Formula; Symmetry; System; Functional; Remark; Result; observed
monoclinic Mg2ZnS3; Cc, #9; -; HSE; -; total magnetic moment per atom 0.00 μ_B/atom; -
orthorhombic Ba2Ag3Ga; Imm2, #44; -; r2SCAN+rVV10; -; formation energy per atom -0.29 eV atom⁻¹; -
cubic Ni2TaAl; Fm-3m, #225; gap: HSE06, wavelength: 365, period: 100, width: 30, height: 100; Meep, on r2SCAN; -; "extinction ratio of the wire grid at 365 nm 34.5 dB; pass-axis transmittance of the wire grid at 365 nm 71 %"; -
rhombohedral SrBON; R-3c, #167; (01-12) face; r²SCAN; -; γ_surf 0.91 J/m2; -
In2S3; R-3c; -; HSEsol; -; total magnetic moment per atom 0.00 μ_B/atom; -
chalcopyrite CdSiAs2; -; (103) face; r2SCAN+rVV10; -; γ_surf 0.89 J/m2; -
orthorhombic Rb2LiNbS4; Fddd, #70; -; r2SCAN+rVV10; -; mean atomic volume 28.8 Å³/atom; Rb2LiNbS4 (P-1): volume 27.91 Å³/atom (diffraction)
monoclinic RbSb5S8; Cm, #8; -; HSE06 with spin-orbit coupling where it matters, averaged at 300 K, over all directions; -; ⟨mh*⟩ (HSE06) 1.23 mₑ; -
chalcopyrite AgInS2; I-42d, #122; -; a photodiode's simulation (drift-diffusion, with HSE06's gap and carriers and r2SCAN+rVV10's spectrum); for evenly absorbed light, since the calculation absorbs none; "photodiode 3 dB bandwidth 12.91 GHz; photocurrent density at saturation 3156.7 A/cm²"; -
TbSF; P4/nmm; -; r²SCAN; -; bulk modulus K 117 GPa; -
orthorhombic Zr3NbC4; Cmmm, #65; spin-orbit: if heavy; phonons alone in r2SCAN, at 300 K; -; "ρph(300 K) from r2SCAN with any SOC correction 19.91 μΩ·cm; r2SCAN electron mean free path at 300 K, including any spin-orbit correction 7.7 nm"; -
cubic ordered In0.75Ga0.25P; P-43m, #215; -; HSE; -; calculated VBM–CBM gap 1.58 eV; In0.75Ga0.25P (P63mc): band gap 1.6 eV (nanostructure, 10 K, photoluminescence assigned to band-to-band emission)
tetragonal Ba8Ca3Nb5O24; I4/mmm, #139; -; r²SCAN; -; "hyperbolic window width ΔE 0.00 eV; chroma √(a*² + b*²) 3; CIE 1976 lightness (L*) 43; color coordinate a* -1; CIE b* -3; minimum plasma energy over polarizations 0.29 eV"; -
γ-In2Se3; P61, #169; -; HSE; -; calculated VBM–CBM gap 1.98 eV; band gap 2.0 eV (γ, approximate)
tetragonal ordered Ba0.8Sr0.2O; I4/m, #87; -; r2SCAN+rVV10; -; "theoretical density 5.90 g/cc; energy relative to the most stable decomposition products 15 meV atom⁻¹; cohesive energy (E_coh) 5.37 eV atom⁻¹"; -
tetragonal Pu2AlSi2; P4/mbm, #127; -; Meep, on r2SCAN; -; "extinction ratio of the wire grid at 248 nm 30.1 dB; pass-axis transmittance of the wire grid at 248 nm 47 %"; -
tetragonal ZnSiBi2; I-42d, #122; (001) face; r2SCAN+rVV10; -; γ_surf 0.64 J/m2; -
monoclinic La7GeP5; C2/m, #12; -; r2SCAN+rVV10; the magnetic order is undecided; total magnetic moment per atom 0.08 μ_B/atom; -
orthorhombic Ca5Si7; Cmcm, #63; -; r2SCAN, from the optical spectrum; -; intraband plasma frequency 3.23 eV; -
monoclinic Gd2Mo3O12; C2/c, #15; -; Boltzmann equation in the hybrid HSE06; -; "relative weight of the Wigner coherence term in κ_lat at 300 K (BTE with the HSE06 hybrid functional) 24.45 %; mean ratio of phonon linewidth to phonon frequency at 300 K from the Boltzmann equation with HSE06 force constants 3.15 %"; -
tetragonal SrTiN2; P4/nmm, #129; -; r2SCAN+rVV10; -; formation energy per atom -1.68 eV atom⁻¹; -
InGa2AlO6; Pna21; -; r²SCAN; -; "theoretical density 5.80 g/cc; energy relative to the most stable decomposition products 32 meV atom⁻¹; cohesive energy (E_coh) 5.17 eV atom⁻¹"; -
MnFe14Ga; Cmmm; (010) surface; r²SCAN; -; γ_surf 2.29 J/m2; -
orthorhombic ordered Sn0.5Ge0.5O2; Cmmm, #65; -; r2SCAN with independent particles and HSE06's gap, at 589 nm; -; "birefringence Δn at 589 nm for a photon energy below the direct gap 0.073; refractive index at 589 nm (for photon energies below the direct gap) 1.98"; -
monoclinic ZrV3O9; C2/c, #15; -; HSE06, on the structure from r2SCAN+U, of the electrons alone, at long wavelengths; -; "n_max − n_min 0.059; optical refractive index 1.983"; -
scheelite-type SrMoO4; I41/a, #88; -; r2SCAN+rVV10; -; "electron density-of-states effective mass 3.04 mₑ; valence-band DOS effective mass 6.44 mₑ; minimum energy separation to the next conduction band for states near the CBM 0.09 eV; lightest principal electron mass 2.24 mₑ; electron effective mass in the heaviest direction 6.70 mₑ; splitting between the spin-up and spin-down conduction band minima 0.00 eV"; -
tetragonal Y2SiS; I41/amd, #141; temperature: 300; HSE; -; "Γ_4ph/Γ_total of heat-carrying modes (300 K, BTE, HSE06) 5.7 %; thermal-conductivity-weighted median phonon mean free path at 300 K from HSE06 BTE calculations 48.9 nm"; -
rhombohedral CaMnF6; R-3, #148; -; r2SCAN+U; -; "modulus of rigidity (G) 18 GPa; modulus of elasticity in tension 38 GPa"; -
CoAsS; Pca21; -; HSE; -; calculated VBM–CBM gap 1.76 eV; band gap 0.6 eV (cobaltite, 298 K)
tetragonal Ga4GeSb2Te; I-42m, #121; -; HSE; -; calculated VBM–CBM gap 0.79 eV; -
CuGeAsTe; R3m; -; r²SCAN; -; formation energy per atom -0.05 eV atom⁻¹; -
orthorhombic ordered HgTe0.75Se0.25; Pmn21, #31; -; HSE; -; calculated VBM–CBM gap 0.00 eV; -